Relaxed structures from a DFT study of N on O's site in BaTiO3 (R3m)

They can include metastable forms and reference structures, such as a clean host or a free molecule. Learned potentials proposed many of the starting structures, and made any amorphous part.

A periodic cell (Ba12NO35Ti12, charge -1), relaxed in r2SCAN with forces of up to 0.12 eV/Å left:
60
Lattice="-5.6797 6.5584 -4.6628 2.8399 8.198 4.6628 5.6797 6.5584 -4.6628" pbc="T T T"
O -2.819 9.819 -6.929
O 2.835 9.822 -6.895
O -1.402 12.308 -6.899
O 1.383 12.312 -6.911
O 0.017 14.723 -6.916
O 1.461 17.22 -6.917
Ti -0.005 13.11 -5.902
Ti -2.911 8.228 -5.835
Ba 5.677 6.566 -4.652
O -4.179 8.974 -4.655
Ba 2.825 11.494 -4.658
O -2.825 6.526 -4.583
O 2.839 6.541 -4.57
O -1.369 9.025 -4.579
O 1.406 9.037 -4.572
O 4.293 9.013 -4.595
O 0.001 11.458 -4.574
O 1.436 13.949 -4.586
O 4.239 13.954 -4.575
Ba 0.003 16.385 -4.625
O 2.844 16.394 -4.59
Ti 0.013 9.835 -3.56
Ti 2.79 14.75 -3.518
Ti 5.547 9.907 -3.442
Ba -0.009 3.28 -2.299
Ba -2.844 8.197 -2.32
Ba 2.815 8.175 -2.321
O -1.446 10.676 -2.253
N 4.257 10.652 -2.281
Ba 0.007 13.111 -2.317
O 2.837 13.112 -2.252
Ba 5.674 13.134 -2.33
O -1.378 15.572 -2.263
O 1.45 15.569 -2.284
Ba 2.828 18.018 -2.323
O -1.408 5.757 -2.236
O 1.389 5.753 -2.241
O -0.002 8.175 -2.24
O 1.422 10.661 -2.243
O -2.836 13.102 -2.244
O 4.303 15.597 -2.237
Ti 2.876 11.431 -1.251
Ti -0.021 6.548 -1.217
Ti -2.84 11.451 -1.227
Ti 5.69 16.397 -1.225
Ba 2.818 4.901 0.012
Ba -0.005 9.822 0.007
Ba 2.832 14.75 -0.001
O 0.017 4.905 0.068
O 1.448 7.393 0.092
O 4.235 7.39 0.08
O 2.84 9.815 0.103
O -1.406 12.307 0.089
O 1.375 12.313 0.114
O 4.276 12.316 0.098
O 7.07 12.321 0.08
Ti 2.843 8.181 1.105
Ti -0.001 13.101 1.091
Ti 5.671 13.101 1.096
O 1.405 9.037 2.419

A periodic cell (Ba12NO35Ti12, charge +1), relaxed in r2SCAN with forces of up to 0.42 eV/Å left:
60
Lattice="-5.6797 6.5584 -4.6628 2.8399 8.198 4.6628 5.6797 6.5584 -4.6628" pbc="T T T"
Ba 0.014 9.819 -6.98
O 2.814 9.813 -6.91
O -1.367 12.409 -6.895
O 1.361 12.416 -6.897
O -2.81 9.818 -6.845
Ti -0.009 12.912 -5.671
O 4.313 9.035 -4.697
Ba 2.835 11.443 -4.66
Ba -2.827 11.458 -4.656
O -2.816 6.52 -4.564
O 2.854 6.532 -4.593
O -1.393 9.017 -4.554
O 1.385 9.017 -4.576
O 0.009 11.459 -4.601
O -1.401 13.927 -4.56
O 4.228 13.946 -4.593
O 1.402 13.964 -4.612
O 2.857 16.357 -4.569
O 1.421 18.877 -4.557
Ba 2.846 21.286 -4.649
O -4.259 8.972 -4.527
Ba 0.062 16.442 -4.49
Ti 5.681 9.902 -3.728
Ti 2.877 14.769 -3.577
Ti 0.004 9.695 -3.474
O 1.381 5.755 -2.256
Ba 2.74 8.117 -2.34
Ba -2.85 8.188 -2.301
O -0.047 8.194 -2.268
O -4.163 10.714 -2.284
O 2.914 12.951 -2.268
Ba 0.025 13.105 -2.275
Ba 5.702 13.107 -2.319
O 4.269 15.552 -2.263
O -1.404 5.741 -2.247
N 4.354 10.487 -2.243
O 1.404 10.624 -2.248
O -1.414 10.682 -2.249
O -2.808 13.125 -2.233
O -1.376 15.592 -2.219
O 1.431 15.554 -2.219
O 5.005 9.172 -2.103
Ti -2.828 11.474 -1.268
Ti 5.708 16.378 -1.263
Ti -0.025 6.486 -1.237
Ti 2.847 11.379 -1.22
Ti 0.013 16.369 -1.196
O 0.005 4.981 0.011
Ba 0.003 9.828 0.026
Ba 2.854 14.703 -0.021
O 1.466 7.391 0.078
O 2.868 9.802 0.08
O -1.384 12.317 0.104
O 1.406 12.282 0.091
O 4.314 12.314 0.127
Ti 2.856 8.159 1.084
Ti 0.001 13.096 1.09
Ti 5.688 13.122 1.085
Ba 2.862 11.446 2.29
O 1.394 9.02 2.39

A periodic cell (Ba12NO35Ti12, charge +1, atomic moments summing to 1.4 μB), relaxed in r2SCAN:
60
Lattice="-5.6797 6.5584 -4.6628 2.8399 8.198 4.6628 5.6797 6.5584 -4.6628" pbc="T T T"
O -2.829 9.803 -6.911
O 2.836 9.819 -6.897
O -1.389 12.311 -6.905
O 1.406 12.312 -6.915
O 0.003 14.742 -6.904
O 1.434 17.222 -6.908
Ti -0.024 13.121 -5.895
Ba -0.006 6.575 -4.651
Ba -2.83 11.476 -4.665
Ba 2.817 11.488 -4.668
O -2.835 6.521 -4.564
O 2.836 6.524 -4.568
O -4.229 8.997 -4.608
O -1.379 9.033 -4.57
O 1.405 9.037 -4.569
O 4.295 9.038 -4.55
O 0.005 11.461 -4.575
O 1.447 13.943 -4.572
O 4.243 13.943 -4.57
O -1.44 13.953 -4.587
Ba 0.026 16.379 -4.619
O 2.84 16.366 -4.57
Ti -0.002 9.832 -3.58
Ti 5.744 9.793 -3.616
Ti 2.832 14.746 -3.572
Ba -0.008 3.279 -2.319
Ba -2.826 8.202 -2.319
Ba 2.808 8.157 -2.326
N 4.271 10.649 -2.256
Ba -0.025 13.12 -2.331
Ba 5.699 13.155 -2.326
Ba 2.829 18.028 -2.327
O 1.393 5.744 -2.242
O -1.398 5.751 -2.234
O 0.002 8.172 -2.236
O -1.444 10.679 -2.237
O 1.469 10.671 -2.229
O -2.84 13.096 -2.248
O 2.861 13.063 -2.231
O -1.386 15.584 -2.249
O 1.409 15.567 -2.249
O 4.287 15.591 -2.235
Ti -0.005 16.39 -1.251
Ti -0.016 6.553 -1.242
Ti -2.85 11.467 -1.25
Ti 5.663 16.403 -1.245
Ti 2.688 11.549 -1.102
Ba -0.028 9.828 0.013
Ba 8.503 14.747 -0.008
O 0.003 4.881 0.11
O 1.452 7.398 0.093
O 2.855 9.825 0.074
O -1.398 12.316 0.099
O 1.396 12.307 0.096
O 4.282 12.288 0.075
O 7.074 12.308 0.082
Ti 2.836 8.19 1.085
Ti 5.676 13.103 1.078
Ti -0.073 13.152 1.128
O 1.398 9.042 2.422

A periodic cell (Ba12NO35Ti12, charge +3), relaxed in r2SCAN with forces of up to 0.23 eV/Å left:
60
Lattice="-5.6797 6.5584 -4.6628 2.8399 8.198 4.6628 5.6797 6.5584 -4.6628" pbc="T T T"
O -2.828 9.834 -6.952
Ba 0.048 9.852 -6.978
O 2.848 9.792 -6.903
O 1.41 12.321 -6.939
O -0.001 14.777 -6.932
O 1.402 17.217 -6.904
Ti 2.921 8.258 -5.872
Ti 0.112 13.226 -5.808
Ba -2.821 11.483 -4.661
Ba 2.861 11.492 -4.716
O 1.415 13.907 -4.663
O -2.856 6.571 -4.575
Ba 0.023 6.638 -4.623
O -4.234 9.033 -4.63
O -1.402 9.033 -4.595
O 1.4 9.04 -4.608
O -0.026 11.476 -4.633
O 4.262 13.963 -4.585
O 2.91 16.41 -4.616
O 1.41 18.871 -4.588
O 4.259 9.017 -4.549
Ba 0.254 16.325 -4.527
Ti 5.851 9.745 -3.619
Ti 0.008 9.878 -3.639
Ti -2.942 5.026 -3.543
Ti 3.017 14.799 -3.497
Ti 3.056 4.99 -3.401
O 1.336 10.697 -2.354
Ba -0.101 13.19 -2.371
O 2.837 13.157 -2.377
Ba 0.012 3.298 -2.344
O 1.392 5.695 -2.275
O 4.262 5.762 -2.303
Ba -2.765 8.21 -2.318
Ba 2.825 8.186 -2.336
O -1.474 10.711 -2.262
O -2.836 13.146 -2.295
Ba 5.732 13.122 -2.288
O -1.371 15.611 -2.257
O 4.27 15.566 -2.301
O -1.391 5.756 -2.239
O 0.022 8.152 -2.238
O 1.442 15.579 -2.23
Ti 0.014 6.566 -1.26
Ti 2.396 11.77 -1.289
Ti 0.051 16.388 -1.27
Ti -2.821 11.411 -1.198
N 3.725 10.44 -0.914
O 4.142 11.739 -0.339
O 4.239 7.428 0.049
Ba 0.003 9.838 0.009
O 2.821 9.889 0.039
O 1.459 7.393 0.084
O -1.402 12.346 0.071
O 1.346 12.397 0.085
O 5.608 14.642 0.069
O -0.06 4.845 0.205
Ti 2.838 8.061 1.167
O 1.419 9.058 2.391
Ba 2.836 8.205 4.647

A periodic cell (Ba12NO35Ti12, atomic moments summing to 0.7 μB), relaxed in r2SCAN with forces of up to 0.26 eV/Å left:
60
Lattice="-5.6797 6.5584 -4.6628 2.8399 8.198 4.6628 5.6797 6.5584 -4.6628" pbc="T T T"
Ba -0.001 13.11 -9.312
Ba -0.001 9.831 -6.981
O -2.811 9.81 -6.906
O 2.837 9.817 -6.902
O -1.398 12.321 -6.895
O 1.381 12.332 -6.912
O -0.019 14.772 -6.905
O 1.485 17.225 -6.914
Ti -0.017 13.099 -5.89
Ba 0.002 6.561 -4.663
Ba 2.803 11.488 -4.68
O -2.823 6.525 -4.576
O 2.842 6.538 -4.569
O -4.204 8.984 -4.634
O -1.378 9.03 -4.574
O 1.404 9.043 -4.567
O 4.298 8.994 -4.613
O -0.007 11.473 -4.581
O 4.259 13.936 -4.583
O -1.438 13.959 -4.583
O 1.448 13.95 -4.581
Ba 0.019 16.396 -4.609
O 2.856 16.379 -4.582
Ti -0.002 9.841 -3.565
Ti 5.623 9.819 -3.533
Ti 2.799 14.773 -3.545
Ba -0.004 3.285 -2.317
Ba -2.851 8.197 -2.317
Ba 2.799 8.159 -2.329
N 4.265 10.645 -2.27
O 2.878 13.033 -2.251
Ba -0.002 13.131 -2.324
Ba 5.69 13.145 -2.312
O 1.464 15.545 -2.276
O -1.381 15.589 -2.256
O -1.407 5.746 -2.237
O 1.385 5.744 -2.217
O -0.008 8.17 -2.243
O -1.432 10.681 -2.248
O 1.401 10.666 -2.233
O -2.829 13.116 -2.25
O 4.297 15.584 -2.242
Ti -0.043 6.568 -1.227
Ti -2.837 11.46 -1.245
Ti 2.775 11.462 -1.186
Ti -0.061 16.422 -1.188
Ti 5.682 16.391 -1.242
Ba 2.825 4.918 0.014
Ba -0.017 9.826 0.016
O 2.865 9.832 0.047
O -0.021 4.871 0.129
O 1.452 7.399 0.096
O -1.397 12.314 0.093
O 1.385 12.314 0.102
O 4.279 12.323 0.123
O 7.076 12.317 0.083
Ti 2.839 8.17 1.098
Ti -0.019 13.114 1.098
Ti 5.665 13.108 1.093
O 1.413 9.043 2.4

A periodic cell (Ba12NO35Ti12, charge +2, atomic moments summing to 0.7 μB), relaxed in r2SCAN with forces of up to 0.25 eV/Å left:
60
Lattice="-5.6797 6.5584 -4.6628 2.8399 8.198 4.6628 5.6797 6.5584 -4.6628" pbc="T T T"
O -2.813 9.809 -6.854
O 2.832 9.805 -6.9
O -1.323 12.408 -6.904
O 1.408 12.362 -6.92
Ti -0.012 12.899 -5.643
O 4.341 9.027 -4.65
Ba -2.816 11.458 -4.663
Ba 2.826 21.263 -4.686
O -2.817 6.505 -4.555
O 2.856 6.515 -4.598
O -1.38 9.01 -4.555
O 1.392 9.013 -4.57
O 0.016 11.444 -4.588
Ba 2.839 11.445 -4.643
O -1.385 13.918 -4.586
O 4.235 13.925 -4.588
O 1.406 13.952 -4.646
O 2.856 16.334 -4.566
O 1.42 18.855 -4.569
O -4.23 8.946 -4.545
Ba 0.082 16.42 -4.441
Ti 5.741 9.899 -3.771
Ti 2.877 14.74 -3.567
Ti -2.931 4.947 -3.508
Ti -0.005 9.675 -3.487
O -1.391 5.735 -2.251
O 1.391 5.734 -2.279
Ba 2.71 8.079 -2.34
Ba -2.814 8.187 -2.293
O -0.029 8.187 -2.269
N 4.385 10.513 -2.28
O -4.188 10.666 -2.296
O 2.888 12.992 -2.264
Ba -0.003 13.104 -2.269
Ba 5.705 13.114 -2.334
O 4.285 15.552 -2.262
Ba 2.842 17.992 -2.322
O 1.477 10.625 -2.242
O -1.41 10.668 -2.244
O -2.816 13.087 -2.242
O 1.427 15.539 -2.219
O -1.372 15.577 -2.22
O 4.937 9.285 -2.092
Ti -0.02 6.477 -1.251
Ti -2.845 11.457 -1.276
Ti 5.696 16.374 -1.265
Ti 0.014 16.361 -1.206
Ti 2.704 11.487 -1.127
O 0.04 4.96 -0.017
Ba -0.016 9.817 0.019
Ba 2.844 14.711 -0.019
O 1.473 7.382 0.073
O 2.881 9.784 0.079
O -1.376 12.305 0.112
O 1.437 12.258 0.068
O 4.323 12.279 0.077
Ti 2.845 8.179 1.07
Ti 5.683 13.099 1.061
Ba 2.851 11.444 2.281
O 1.398 9.013 2.393

A periodic cell (Ba12NO35Ti12, charge +5), relaxed in r2SCAN with forces of up to 0.32 eV/Å left:
60
Lattice="-5.6797 6.5584 -4.6628 2.8399 8.198 4.6628 5.6797 6.5584 -4.6628" pbc="T T T"
O 1.41 12.306 -7.029
O -2.8 9.758 -6.929
O -1.383 12.301 -6.918
O 0.01 14.772 -6.912
Ti -0.126 13.039 -5.803
Ba 2.696 11.47 -4.926
Ba -2.814 11.437 -4.69
O 2.85 16.383 -4.677
Ba 2.831 21.28 -4.661
O -2.799 6.52 -4.612
O -4.222 9.021 -4.624
O -1.327 9.02 -4.605
O 1.444 9.043 -4.62
O 0.01 11.48 -4.629
O -1.361 13.917 -4.641
O 1.529 13.928 -4.585
Ba 0.033 16.388 -4.62
O 2.842 6.519 -4.541
O 4.358 9.142 -4.545
Ti 2.883 14.834 -3.709
Ti 0.005 9.803 -3.63
Ti 5.854 9.531 -3.465
O 4.649 11.278 -3.164
O 3.223 12.791 -2.473
Ba -2.789 8.161 -2.374
Ba 2.821 18.022 -2.376
O 0.049 8.235 -2.337
Ba 2.841 8.16 -2.345
O -1.437 10.674 -2.29
N 3.769 11.629 -2.338
O -2.768 13.106 -2.296
Ba 0.034 13.095 -2.331
O -1.331 15.545 -2.284
O 1.495 15.496 -2.299
O 4.318 15.559 -2.264
O 5.681 17.971 -2.289
Ba 0.02 3.277 -2.214
O 1.39 5.724 -2.166
O -1.335 5.759 -2.2
O 1.521 10.676 -2.182
Ba 5.912 13.345 -2.213
Ti 0 6.732 -1.338
Ti -2.788 11.45 -1.291
Ti 0.048 16.325 -1.314
Ti 5.63 16.453 -1.24
Ti 2.595 11.312 -0.755
O -1.339 7.403 0.023
Ba -0.048 9.831 0.034
O -1.415 12.295 0.017
Ba 2.871 14.731 -0.009
O 1.48 7.354 0.097
O 2.9 9.765 0.097
O 1.386 12.31 0.132
O 4.232 12.253 0.075
O 7.056 12.306 0.062
Ti 5.678 13.081 1.084
Ti -0.152 13.189 1.097
Ti 2.832 8.108 1.193
O 1.395 4.142 2.307
O 1.51 9.054 2.383

A periodic cell (Ba12NO35Ti12, charge +4, atomic moments summing to 0.8 μB), relaxed in r2SCAN with forces of up to 0.23 eV/Å left:
60
Lattice="-5.6797 6.5584 -4.6628 2.8399 8.198 4.6628 5.6797 6.5584 -4.6628" pbc="T T T"
O -2.846 9.825 -6.968
Ba 0.05 9.859 -6.975
O -1.409 12.319 -6.963
O 2.855 9.792 -6.916
O 1.409 12.328 -6.949
O 1.41 17.211 -6.901
Ti 2.933 8.265 -5.87
Ti 0.095 13.238 -5.79
Ba 5.669 6.567 -4.669
Ba -2.823 11.477 -4.668
Ba 2.858 11.495 -4.731
O 1.419 13.905 -4.665
O -2.854 6.559 -4.588
Ba 0.019 6.657 -4.623
O -4.236 9.024 -4.63
O -1.402 9.039 -4.602
O 1.399 9.047 -4.609
O 4.257 9.013 -4.558
O -0.022 11.48 -4.626
O 4.269 13.963 -4.586
O 2.927 16.411 -4.619
O 1.396 18.859 -4.592
Ba 0.308 16.305 -4.531
Ti -0.003 9.874 -3.654
Ti 5.858 9.747 -3.612
Ti -2.974 5.045 -3.526
Ti 3.038 14.815 -3.504
Ti 3.064 4.996 -3.395
Ba 2.82 8.164 -2.352
Ba -0.126 13.202 -2.383
O 2.836 13.178 -2.374
Ba 0.006 3.317 -2.303
O 1.395 5.701 -2.276
Ba -2.768 8.206 -2.325
O 5.658 8.234 -2.253
O -1.46 10.715 -2.261
O 1.381 10.695 -2.339
O -2.844 13.131 -2.29
Ba 5.737 13.12 -2.29
O -1.386 15.611 -2.278
O 4.274 15.565 -2.308
O -1.386 5.757 -2.249
O 0.022 8.163 -2.243
O 1.436 15.586 -2.241
Ti 0.01 6.576 -1.27
Ti 2.35 11.828 -1.326
Ti 0.042 16.396 -1.283
Ti -2.809 11.399 -1.194
N 3.709 10.406 -0.811
O 4.116 11.683 -0.363
Ba 0.004 9.837 0.01
O 1.36 12.387 0.048
O 1.463 7.403 0.087
O 4.237 7.428 0.052
O 2.868 9.892 0.076
O -1.4 12.346 0.067
O 5.606 14.638 0.069
O -0.059 4.84 0.206
Ti 2.825 8.018 1.21
O 1.424 9.051 2.386

A periodic cell (Ba12NO35Ti12, charge +5), relaxed in r2SCAN with forces of up to 0.28 eV/Å left:
60
Lattice="-5.6797 6.5584 -4.6628 2.8399 8.198 4.6628 5.6797 6.5584 -4.6628" pbc="T T T"
O 1.38 12.318 -6.986
O -2.804 9.735 -6.916
O 2.81 9.804 -6.946
O -1.383 12.291 -6.908
O -0.004 14.765 -6.893
Ti -0.061 12.98 -5.846
Ba 2.708 11.46 -4.893
Ba -2.805 11.406 -4.693
O 2.842 16.372 -4.669
Ba 2.827 21.264 -4.672
O -2.81 6.502 -4.588
O -4.227 8.999 -4.612
O -1.336 9.006 -4.594
O 1.426 9.052 -4.587
O 0.003 11.481 -4.626
O -1.395 13.922 -4.611
O 1.524 13.913 -4.568
Ba 0.031 16.373 -4.612
O 2.826 6.503 -4.527
O 4.351 9.149 -4.524
Ti 2.885 14.825 -3.697
Ti 0.015 9.777 -3.619
Ti 5.849 9.513 -3.452
O 4.673 11.266 -3.137
Ba -2.782 8.145 -2.363
O 3.237 12.756 -2.438
Ba 2.818 17.991 -2.369
Ba 2.843 8.148 -2.349
O 0.044 8.223 -2.318
O -1.445 10.67 -2.271
N 3.793 11.598 -2.31
O -2.774 13.1 -2.29
Ba 0.047 13.068 -2.324
O -1.349 15.521 -2.273
O 1.477 15.478 -2.283
O 4.287 15.55 -2.26
Ba 0.022 3.256 -2.208
O -1.331 5.742 -2.172
O 1.397 5.705 -2.161
O 1.518 10.665 -2.158
Ba 5.912 13.354 -2.226
Ti 0.013 6.715 -1.324
Ti -2.809 11.43 -1.291
Ti 0.04 16.308 -1.298
Ti 5.66 16.432 -1.269
Ti 2.591 11.299 -0.74
O -1.344 7.392 0.041
Ba -0.049 9.816 0.043
O -1.414 12.294 0.043
Ba 2.872 14.726 0.003
O 1.476 7.335 0.098
O 2.869 9.761 0.132
O 4.229 12.236 0.092
O 1.38 12.31 0.145
O 7.054 12.288 0.061
Ti 2.927 8.041 1.132
Ti -0.147 13.148 1.099
Ti 5.67 13.071 1.084
O 1.402 4.128 2.314
O 1.425 9.102 2.46

A periodic cell (Ba26NO77Ti26, charge -1), relaxed in r2SCAN with forces of up to 0.19 eV/Å left:
130
Lattice="-2.8399 11.4772 -4.6628 -8.5196 -1.6396 -9.3255 -5.6797 6.5584 9.3255" pbc="T T T"
O -9.926 4.122 -11.561
O -9.969 9.024 -11.552
Ti -11.364 9.835 -10.563
Ba -8.525 -1.617 -9.309
O -8.512 3.268 -9.258
Ba -8.53 8.203 -9.316
O -9.968 5.761 -9.232
O -11.369 8.178 -9.22
O -12.81 10.677 -9.223
O -9.926 10.678 -9.22
O -7.135 10.677 -9.222
O -14.21 13.094 -9.22
Ti -8.616 1.69 -8.177
Ti -11.366 6.535 -8.224
Ti -8.521 11.485 -8.233
Ba -8.524 4.938 -6.987
Ba -11.366 9.838 -6.986
Ba -5.687 9.845 -6.985
O -8.513 -0.041 -6.898
N -9.937 2.458 -6.943
O -7.061 2.478 -6.9
O -11.371 4.933 -6.916
O -5.687 4.904 -6.89
O -12.816 7.405 -6.892
O -9.92 7.403 -6.891
O -7.127 7.407 -6.89
O -8.526 9.822 -6.89
O -12.764 12.317 -6.89
O -9.97 12.316 -6.886
Ti -11.286 3.236 -5.958
Ti -5.69 3.283 -5.907
Ti -8.529 8.205 -5.902
Ti -11.362 13.125 -5.895
Ba -11.376 6.55 -4.652
Ba -5.694 6.561 -4.652
Ba -14.207 11.482 -4.656
Ba -8.529 11.487 -4.654
Ba -8.516 1.645 -4.645
O -5.686 1.624 -4.559
O -9.932 4.124 -4.559
O -7.136 4.121 -4.557
O -4.245 4.122 -4.561
O -8.531 6.544 -4.562
O -12.767 9.038 -4.561
O -9.969 9.039 -4.564
O -7.088 9.035 -4.556
O -4.295 9.033 -4.556
O -11.365 11.454 -4.561
O -5.695 11.452 -4.558
O -12.809 13.945 -4.557
O -15.608 13.951 -4.56
O -9.929 13.957 -4.56
Ti -8.553 4.932 -3.563
Ti -2.846 4.925 -3.576
Ti -11.37 9.833 -3.572
Ti -5.688 9.838 -3.571
Ti -14.207 14.754 -3.571
Ba -11.37 3.296 -2.325
Ba -5.694 3.29 -2.323
Ba -14.211 8.201 -2.303
Ba -8.543 8.196 -2.316
Ba -2.847 8.204 -2.321
Ba -11.363 13.123 -2.323
Ba -5.695 13.108 -2.329
O -4.252 0.839 -2.233
O -8.529 3.258 -2.227
O -2.857 3.262 -2.236
O -12.778 5.757 -2.236
O -9.97 5.755 -2.229
O -7.088 5.765 -2.227
O -4.298 5.765 -2.236
O -11.367 8.186 -2.246
O -5.695 8.181 -2.23
O -12.807 10.68 -2.239
O -9.929 10.672 -2.224
O -7.137 10.667 -2.224
O -4.247 10.671 -2.226
O -14.204 13.094 -2.231
O -8.531 13.086 -2.229
O -12.768 15.595 -2.226
Ti -2.839 1.652 -1.239
Ti -11.425 6.59 -1.21
Ti -5.691 6.565 -1.243
Ti -14.205 11.466 -1.239
Ti -8.532 11.474 -1.24
Ba -8.538 4.926 0.007
Ba -2.857 4.93 -0.006
Ba -11.384 9.828 0.013
Ba -5.685 9.838 0.009
Ba -8.515 14.77 -0.001
O -4.297 2.476 0.095
O -1.407 2.461 0.069
O -11.363 4.882 0.103
O -5.694 4.902 0.093
O -12.749 7.362 0.061
O -9.909 7.402 0.105
O -7.122 7.399 0.107
O -4.246 7.4 0.093
O -8.529 9.821 0.106
O -12.761 12.32 0.102
O -9.969 12.314 0.105
O -7.081 12.314 0.104
O -11.366 14.736 0.102
Ti -5.669 3.299 1.098
Ti -8.525 8.202 1.093
Ti -11.363 13.122 1.087
Ti -5.685 13.124 1.089
Ba -11.38 6.567 2.328
Ba -5.669 6.553 2.348
Ba -8.528 11.481 2.337
O -7.14 4.118 2.433
O -4.275 4.103 2.408
O -8.53 6.541 2.434
O -9.961 9.038 2.437
O -7.082 9.039 2.433
O -5.691 11.459 2.435
O -9.925 13.956 2.434
O -7.134 13.957 2.435
O -8.538 16.377 2.444
Ti -8.526 4.928 3.421
Ti -5.688 9.837 3.425
Ti -8.526 14.765 3.421
Ba -8.524 8.203 4.671
O -7.104 5.756 4.761
O -4.331 5.772 4.789
O -5.702 8.195 4.764
O -7.135 10.683 4.765
O -8.533 13.098 4.762
Ti -5.686 6.564 5.748
O -7.148 7.395 7.098

A periodic cell (Ba26NO77Ti26, charge +1, atomic moments summing to 1.4 μB), relaxed in r2SCAN with forces of up to 0.12 eV/Å left:
130
Lattice="-2.8399 11.4772 -4.6628 -8.5196 -1.6396 -9.3255 -5.6797 6.5584 9.3255" pbc="T T T"
O -9.969 9.043 -11.55
O -9.923 4.116 -11.55
Ti -11.364 9.842 -10.565
Ba -8.523 8.201 -9.313
O -8.529 3.245 -9.201
O -9.968 5.752 -9.214
O -11.364 8.176 -9.222
O -12.805 10.678 -9.221
O -9.917 10.673 -9.217
O -7.123 10.673 -9.219
O -14.188 13.105 -9.239
Ti -8.462 1.603 -8.268
Ti -11.363 6.569 -8.24
Ti -8.518 11.473 -8.234
Ba -8.505 4.965 -6.979
Ba -11.362 9.839 -6.979
Ba -5.687 9.831 -6.98
O -8.525 -0.008 -6.889
N -9.937 2.454 -6.9
O -7.096 2.469 -6.89
O -11.348 4.867 -6.879
O -5.69 4.892 -6.889
O -12.807 7.386 -6.884
O -9.922 7.397 -6.888
O -7.13 7.392 -6.888
O -8.521 9.816 -6.889
O -12.757 12.314 -6.888
O -9.966 12.314 -6.886
Ti -5.686 3.28 -5.904
Ti -8.526 8.206 -5.901
Ti -11.365 13.117 -5.895
Ti -11.505 3.363 -5.763
Ba -5.682 6.558 -4.654
Ba -14.202 11.481 -4.652
Ba -8.524 11.476 -4.651
Ba -8.493 1.625 -4.597
O -5.682 1.614 -4.554
O -9.922 4.094 -4.577
O -7.131 4.109 -4.56
O -4.241 4.115 -4.56
O -8.526 6.527 -4.559
Ba -11.365 6.585 -4.644
O -12.761 9.038 -4.559
O -9.966 9.037 -4.559
O -7.08 9.031 -4.56
O -4.287 9.03 -4.557
O -11.362 11.457 -4.553
O -5.681 11.45 -4.56
Ba -2.84 11.463 -4.648
O -12.801 13.949 -4.553
O -15.597 13.951 -4.556
O -9.913 13.955 -4.554
Ti -8.521 4.919 -3.57
Ti -2.841 4.924 -3.577
Ti -11.364 9.841 -3.572
Ti -5.683 9.832 -3.575
Ti -14.199 14.756 -3.574
Ba -11.361 3.28 -2.297
Ba -5.684 3.284 -2.322
Ba -14.205 8.213 -2.331
Ba -8.523 8.198 -2.325
Ba -2.843 8.2 -2.324
Ba -11.362 13.119 -2.318
Ba -5.709 13.073 -2.316
O -4.23 0.837 -2.224
O -2.84 3.249 -2.222
O -8.521 3.252 -2.223
O -9.961 5.743 -2.24
O -12.759 5.751 -2.232
O -7.08 5.752 -2.233
O -4.285 5.753 -2.224
O -11.359 8.172 -2.236
O -5.682 8.173 -2.229
O -12.811 10.672 -2.218
O -9.922 10.673 -2.227
O -7.127 10.675 -2.226
O -4.237 10.676 -2.224
O -14.205 13.095 -2.222
O -8.523 13.093 -2.225
O -12.755 15.591 -2.225
Ti -11.359 6.555 -1.251
Ti -2.861 1.648 -1.226
Ti -5.686 6.561 -1.244
Ti -14.207 11.486 -1.242
Ti -8.532 11.473 -1.241
Ba -8.521 4.923 0.007
Ba -2.864 4.935 -0.011
Ba -11.356 9.845 0.005
Ba -5.686 9.836 0.007
Ba -8.543 14.746 0.022
O -4.279 2.475 0.108
O -1.393 2.478 0.121
O -11.355 4.886 0.104
O -5.68 4.893 0.11
O -12.761 7.367 0.077
O -9.911 7.394 0.098
O -7.125 7.396 0.102
O -4.238 7.395 0.109
O -8.525 9.817 0.102
O -12.762 12.313 0.107
O -9.969 12.31 0.105
O -7.074 12.319 0.105
O -11.363 14.733 0.105
Ti -5.69 3.278 1.092
Ti -8.526 8.2 1.083
Ti -11.366 13.117 1.089
Ti -5.682 13.114 1.089
Ba -11.35 6.554 2.344
Ba -5.708 6.576 2.334
Ba -8.526 11.478 2.339
O -7.113 4.119 2.443
O -4.205 4.113 2.446
O -8.523 6.535 2.438
O -9.978 9.032 2.432
O -7.08 9.039 2.437
O -5.682 11.457 2.429
O -9.919 13.95 2.435
O -7.122 13.956 2.429
O -8.525 16.372 2.439
Ti -8.525 4.917 3.419
Ti -5.686 9.847 3.417
Ti -8.521 14.755 3.419
Ba -8.534 8.209 4.665
O -7.077 5.762 4.779
O -4.286 5.751 4.776
O -5.689 8.169 4.775
O -7.126 10.674 4.765
O -8.522 13.092 4.764
Ti -5.743 6.595 5.8
O -7.114 7.391 7.099
